crystal; space group; method; V/N [Å3/atom]; observed
Hf2ZrO; Pnna, No. 52; PBEsol; 17.1; -
BeHg3TeS3; R3m, No. 160; SevenNet-0 (machine-learned potential); 25.4; -
La2Pt6Zn; P-3m1; PET-MAD-S 1.6 (machine-learned potential); 19.2; -
Ti4C2PSe; P-6m2, No. 187; PET-OMAD-S (machine-learned potential); 12.6; -
ordered Ge0.75Si0.25; P2_1/m, No. 11; MACE-MPA-0 (machine-learned potential); 22.7; -
ordered Hg0.75Cd0.25Se0.5Te0.5; Cm, No. 8; PET-OMat-S (machine-learned potential); 33.6; -
RbMgBi; P4/nmm; r²SCAN; 35.9; -
ScTi2Zn6; P6/mmm; PBEsol; 15.2; -
MgLa2SiO6; I4/m, No. 87; LAK; 11.2; -
Ru2Te3; R-3, No. 148; PET-OMat-S (machine-learned potential); 22.8; -
CrTi2ZrN4; R3m, No. 160; SevenNet-0 (machine-learned potential); 10.2; -
VSi2 (vanadium disilicide); Fddd, No. 70; PBEsol; 14.1; VSi2 (P6422): volume 12.82 Å³/atom (diffraction)
AgZnGa; P3m1, No. 156; LDA; 15.3; -
Zr3Fe2Cu; P4/mmm, No. 123; PBEsol; 15.8; -
ScInZnSe3; P2_1/m, No. 11; PET-OMat-S (machine-learned potential); 26.4; -
ordered Mg0.25Cd0.75Se; P-43m, No. 215; r²SCAN; 28.2; -
GeSeTe; I212121; PBEsol; 29.9; -
Sn2Pb3STe4; Imm2; LDA; 30.1; -
V2S3 (divanadium trisulfide); R-3c, No. 167; r²SCAN; 15.6; -
Ni2HfGe2; I4/mmm, No. 139; PBEsol; 14.3; -
Ga2GeO; Fdd2, No. 43; r²SCAN; 17.0; -
Ta2ReMn; Pmma, No. 51; MACE-MPA-0 (machine-learned potential); 15.5; -
Hf3TaPt4Si4; Pm, No. 6; PBEsol; 15.5; -
Ti5NbMo4Co2; I4/mmm; r²SCAN; 15.1; -